Calculated properties

[DFT (PBEsol)] titanium gallium nitride (Ti2GaN) (space group R-3m, rhombohedral): mean density of states in a window of roughly ±0.2 eV centred on E_F = 0.423 states/eV per atom, ⟨v_F⟩ = 3.255 10⁵ m/s, Voigt–Reuss–Hill shear modulus = 102.9 GPa, Young's modulus E in the Hill approximation = 256.2 GPa, elastic constant C11 = 323.1 GPa, elastic constant C12 = 80.83 GPa
[DFT (PBEsol)] tin selenide (Sn2Se5) (space group C2/m, monoclinic): lowest zone-centre optic mode frequency (negative when imaginary) = 28.25 cm⁻¹
[r2SCAN+rVV10] Zr-Au-Al compound Zr2AuAl2 (space group P4/mbm, tetragonal) (remark: doubtful: it includes the strain energy of another functional's geometry): ΔE_f = -0.65 eV atom⁻¹
[PET-OMAD-S (machine-learned potential)] Cu3AuN (space group Pm-3m) (remark: without LO-TO splitting): top zone-centre optical mode = 563 cm⁻¹
[r2SCAN meta-GGA] barium aluminum oxide (Ba3AlO) (space group Pm-3m, cubic), on the lattice of Ca3AlO: calculated VBM–CBM gap = 0.00 eV
[HSE06 hybrid DFT] lithium cadmium indium selenide (LiCd2InSe4) (space group I-42m, tetragonal): volume = 27.7 Å³ per atom
[HSE06 hybrid DFT] open-framework elemental silicon (Si24) (space group Cmcm, orthorhombic), +3.38% shear strain between [010] and [001]: calculated minimum direct band gap = 1.091 eV, E(ε) − E(0) = 2.966 meV atom⁻¹, shear stress component = 1.300 GPa [experiment: unstrained Si (Cmcm): smallest direct gap 1.51 eV (single crystal, optical absorption)]
[HSE06 hybrid DFT] Ba2AuO2Cl (space group R-3m, rhombohedral), +1% biaxial strain in the (11-20) plane: calculated minimum direct band gap = 3.600 eV
[AK13] LN-type zinc tin trioxide, +4.5% uniaxial strain along [1-100]: ε_∞ (isotropic average) = 4.131, isotropically averaged refractive index n(λ → ∞) = 2.033
[DFT (PBEsol)] GaAl2BP4 (space group P3m1, trigonal), +1.5% biaxial strain in the (0001) plane: ε_zz (z normal to the (0001) plane) = -0.587 %
[HSE06 hybrid DFT] copper tin lead telluride (Cu4SnPbTe6) (space group Cm, monoclinic): calculated VBM–CBM gap = 0.00 eV
[r2SCAN meta-GGA] CsNa2As (space group R-3m): calculated VBM–CBM gap = 0.52 eV
[DFT (PBEsol)] In5PAs3Sb (space group Imm2, orthorhombic): incompressibility = 54 GPa
[HSE06+D3(BJ)] Ga4BrCl3 (space group Cm, monoclinic) (remark: doubtful: it relaxed to a cell whose proportions differ from the given one's by over 8%): ΔE_f = -0.80 eV atom⁻¹
[PBEsol+DMFT] tetragonal Heusler FeRh2Sn (remark: not the ground state): largest paramagnetic-state d-shell local moment at long times = 2.877 μB, maximum equal-time d-shell moment = 3.003 μB
[DFT (PBEsol)] Ga3AlN2As2 (space group Pmm2, orthorhombic): ΔE_f = -0.25 eV atom⁻¹
[r2SCAN meta-GGA] half-Heusler ZrPdSn: lowest zone-centre optic mode frequency (negative when imaginary) = 173.3 cm⁻¹
[r2SCAN meta-GGA] Mn3Ge (space group Fm-3m): lowest zone-centre optic mode frequency (negative when imaginary) = 158.2 cm⁻¹
[HSE06 hybrid DFT] Rh-Cu-Al compound RhCuAl4 (space group P4/mcc, tetragonal): lowest zone-centre optic mode frequency (negative when imaginary) = 84.11 cm⁻¹
[DFT (PBEsol)] NaGeSb (space group P3m1): elastic constant C44 = 12.18 GPa, ν_H = 0.251, polycrystalline longitudinal elastic wave velocity v_l = 3.496 km s⁻¹, transverse acoustic velocity v_T in polycrystalline form = 2.016 km s⁻¹, θ_D from the mean sound velocity = 221.0 K
[r2SCAN+rVV10] L12 Pt3Cd: volume = 16.0 Å³ per atom
[PET-OMat-S (machine-learned potential)] Hf2Nb2CN2 (space group Imm2, orthorhombic): ΔE_f = -1.12 eV atom⁻¹
[HSE06 hybrid DFT] Sc2GeN (space group P63/mmc, hexagonal): mean density of states in a window of roughly ±0.2 eV centred on E_F = 0.215 states/eV per atom, Voigt–Reuss–Hill shear modulus = 91.88 GPa, Young's modulus E in the Hill approximation = 224.1 GPa, elastic constant C11 = 246.8 GPa, elastic constant C12 = 70.89 GPa, elastic constant C13 = 73.85 GPa
[DFT (PBEsol)] Tl2In2Br5Cl (space group P1): ε_∞ (isotropic average) = 5.294, isotropically averaged refractive index n(λ → ∞) = 2.301
[PET-OMat-S (machine-learned potential)] AuIn3As2Te2 (space group P-4m2, tetragonal), +6.75% shear strain between [110] and [001]: E(ε) − E(0) = 11.70 meV atom⁻¹, shear stress component = 1.669 GPa
[MS1] HfTaNbAu (space group I4/mmm): mean density of states in a window of roughly ±0.4 eV centred on E_F = 0.824 states/eV per atom, formation energy referenced to the P4/mmm phases of Ta2NbAu and Hf2NbAu = -7.449 meV atom⁻¹
[r2SCAN meta-GGA] Cu4SSeTe2 (space group P3m1, trigonal): lattice constant a = 3.843 angstrom, c-axis length = 13.44 angstrom, ρ = 5.992 g/cm3, average nearest-neighbor distance = 2.362 angstrom, shortest Se nearest-neighbour distance = 2.308 angstrom, maximum first-shell bond length around selenium = 2.387 angstrom
[HSE06 hybrid DFT] potassium actinium scandium selenide (K2AcScSe4) (space group P2/m, monoclinic): ΔE_f = -1.87 eV atom⁻¹
[DFT (PBEsol)] strontium platinum phosphide (SrPtP2) (space group P2/m, monoclinic): incompressibility = 79 GPa
[HISS+SOC] hafnium tantalum oxide (Hf3TaO) (space group Pm-3m, cubic), +4.5% uniaxial strain along [110]: mean density of states in a window of roughly ±0.2 eV centred on E_F = 0.354 states/eV per atom, E(ε) − E(0) = 28.18 meV atom⁻¹, uniaxial stress σ (positive in tension) = 10.79 GPa
[BEEF-vdW] Mg5SSe4 (space group I4/mmm, tetragonal), -0.75% biaxial strain in the (001) plane: volume = 20.3 Å³ per atom
[PET-OMAD-S+D3(BJ) (machine-learned potential)] potassium lithium phosphide (KLi2P) (space group Pmmn, orthorhombic) (remark: doubtful): direction-averaged lattice contribution to the thermal conductivity at 300 K = 2.387 W/mK, average lattice thermal conductivity of the isotopically pure crystal at 300 K = 2.419 W/mK